{"formula": "ordered Zr0.5Ti0.5GeSi", "sg": "F222, no. 22", "xc": "GGA-PBEsol", "remark": "doubtful: it includes the strain energy of another functional's geometry", "enthalpy of formation [eV per atom]": -0.56}
{"formula": "NbW2SnS8", "sg": "P-6m2", "case": "Se substituting for S (site 2 of 4), 1 in 24", "xc": "rev-vdW-DF2", "electronic density of states near the Fermi level (within about 0.4 eV) [states/eV per atom]": 0.255}
{"formula": "α-sodium metaaluminate(11-20) slab", "sg": "R-3m, no. 166", "case": "7.2 Å thick film", "xc": "GGA-PBEsol", "E_vac − E_CBM [eV]": 2.03}
{"formula": "ZrGeO4 (zirconium germanate)", "sg": "I-4m2, no. 119", "case": "(100) face, 7.7 Å thick film", "xc": "HSEsol", "E_vac − E_CBM [eV]": 3.62}
{"formula": "Ti8C5", "sg": "R-3m, no. 166", "case": "neutral interstitial boron atom, titanium-rich, 26 atoms/cell", "xc": "PET-MAD-S 1.6 (machine-learned potential)", "formation energy [eV]": -0.61}
{"formula": "ordered Si0.5Ge0.5", "sg": "R3m, no. 160", "case": "neutral silicon interstitial, Si-rich limit, 32-atom supercell under +0.5% (0001) biaxial strain ({111} of the parent cubic lattice)", "xc": "DFT-LDA", "remark": "doubtful: it includes the strain energy of another functional's geometry", "formation energy [eV]": 3.49}
{"formula": "Bi2Te2Se", "case": "2D slab", "xc": "GGA-PBE", "a [Å]": 4.343, "nearest-neighbor distance averaged over all atoms [Å]": 3.040, "height difference Δz between the highest and lowest atoms [Å]": 7.427, "mean nearest-neighbour (NN) distance of tellurium for a coordination number of 3 [Å]": 3.167}
{"formula": "rock salt rubidium bromide", "xc": "GGA-PBE", "enthalpy of formation [eV per atom]": -1.85, "measured": "formation enthalpy = -394.59 kJ/mol (298 K)"}
{"formula": "ordered Hf0.5Ti0.5GaAs", "sg": "C2, no. 5", "xc": "GGA-PBEsol", "lowest zone-center optical phonon frequency (negative if imaginary) [cm⁻¹]": 79.06}
{"formula": "Au3Bi(100) slab", "sg": "Pmmn, no. 59", "case": "4.6 Å thick film", "xc": "GGA-PBEsol", "workfunction [eV]": 5.12}
{"formula": "InAl2As3(11-20) slab", "sg": "P3m1, no. 156", "case": "6.2 Å thick film", "xc": "PET-OMAD-S (machine-learned potential)", "E_surf [J/m²]": 0.68}
{"formula": "Mg3ZnCd2O6", "sg": "Pm, no. 6", "xc": "PBE0", "calculated band gap [eV]": 3.14}
{"formula": "ordered In0.5Ga0.5N", "sg": "R3m, no. 160", "case": "neutral indium vacancy, supercell of 28 atoms", "xc": "GGA-PBE", "net spin magnetic moment per cell [μB]": 3, "largest atomic spin magnetic moment [μB]": 0.550}
{"formula": "Li6AsPO8", "sg": "Pm, no. 6", "xc": "LAK", "remark": "doubtful: it includes the strain energy of another functional's geometry", "ΔH_mix relative to Li3PO4 (Pmn21) and Li3AsO4 (Pmn21) [meV per atom]": 2.383}
{"formula": "Li2MgHg", "sg": "P4/mmm", "xc": "GGA-PBE", "remark": "doubtful: the cell and its end members may not have kept one structure", "ΔH_mix relative to LiHg (Pm-3m) and LiMg (Pm-3m) [meV per atom]": -37.96}
{"formula": "Ti2HfCN2", "sg": "P3m1, no. 156", "case": "neutral hafnium vacancy, 24-atom supercell, referenced to the pure elements", "xc": "vdW-DF2", "remark": "doubtful: it includes the strain energy of another functional's geometry", "formation energy [eV]": 3.05}
{"formula": "Na2BiSbO6", "sg": "R3, no. 146", "case": "cadmium on the sodium site (site 2 of 2), substitution level 1/8", "xc": "MS2", "calculated max. energy gap near E_F [eV]": 1.698, "calculated electronic gap between occupied and empty levels [eV]": 0.000}
{"formula": "Tl3SbS4", "sg": "I-43m, no. 217", "xc": "AM05", "mean atomic volume [Å³ per atom]": 28.8, "measured": "Tl3SbS4 (P1): volume = 27.74 Å³/atom (diffraction)"}
{"formula": "GeSb2Se4", "sg": "R-3m", "case": "(10-11) surface, 10.6 Å film", "xc": "GGA-PBE", "workfunction [eV]": 4.92}
{"formula": "3R-CuYO2(11-20) slab", "case": "7.0 Å thick film", "xc": "GGA-PBEsol", "calculated band gap [eV]": 2.11, "measured": "bulk CuYO2 (phase not stated): optical gap = 3.5 eV"}
{"formula": "Cr2F5 (chromium(II,III) fluoride)", "sg": "C2/c, no. 15", "case": "neutral chromium vacancy (4-fold site), supercell of 28 atoms", "xc": "HSEsol", "calculated electronic gap between occupied and empty levels [eV]": 2.106, "net spin magnetic moment per cell [μB]": 22, "largest atomic spin magnetic moment [μB]": 3.078}
{"formula": "LiGaS2", "sg": "R3m", "case": "(11-20) surface, 3.6 Å film", "xc": "HSE06@PBE", "E_vac − E_CBM [eV]": 2.97}
{"formula": "Al2In2P2AsSb", "sg": "Pmm2", "xc": "HSE03", "calculated band gap [eV]": 1.27}
{"formula": "CsAsF6 (cesium hexafluoroarsenate)", "sg": "R-3, no. 148", "case": "(11-20) face, 11.1 Å thick film", "xc": "GGA-PBE", "remark": "doubtful: it includes the strain energy of another functional's geometry", "E_surf [J/m²]": 0.04}
{"formula": "LiNO3", "sg": "R-3c", "case": "neutral N interstitial, 30-atom cell", "xc": "r²SCAN", "largest atomic shift in the host crystal [Å]": 1.087}
{"formula": "wurtzite gallium(III) arsenide(11-20) slab", "case": "12.0 Å thick film", "xc": "HSE06@PBE", "E_vac − E_VBM [eV]": 5.36, "measured": "GaAs (F-43m): ionisation energy = 5.5 eV (sum of gap and electron affinity)"}
{"formula": "kieserite-type MgH2SeO5", "case": "neutral selenium-on-magnesium antisite, 36-atom supercell, referenced to the pure elements", "xc": "GGA-PBE", "formation energy [eV]": 7.53}
{"formula": "PtMo3Te8", "sg": "Pmm2", "xc": "rVV10", "mean atomic volume [Å³ per atom]": 26.9}
{"formula": "In3PAs2", "sg": "Imm2, no. 44", "xc": "GFN1-xTB (tight binding)", "mean atomic volume [Å³ per atom]": 27.5}
{"formula": "ordered Zr5Al0.5Ga0.5Sn3", "sg": "P-31m, no. 162", "xc": "rVV10", "remark": "doubtful: it includes the strain energy of another functional's geometry", "enthalpy of formation [eV per atom]": -0.57}
{"formula": "rock salt lead(II) telluride", "case": "neutral interstitial hydrogen atom, supercell of 32 atoms", "xc": "SCAN", "calculated max. energy gap near E_F [eV]": 0.566, "calculated electronic gap between occupied and empty levels [eV]": 0.000, "measured": "undoped PbTe (Fm-3m): band gap = 0.32 eV (direct)"}
{"formula": "Al4HfZrC5", "sg": "Cm", "case": "Hg substituting for Al (site 1 of 4), 1 in 12", "xc": "AM05", "electronic density of states near the Fermi level (within about 0.4 eV) [states/eV per atom]": 0.207}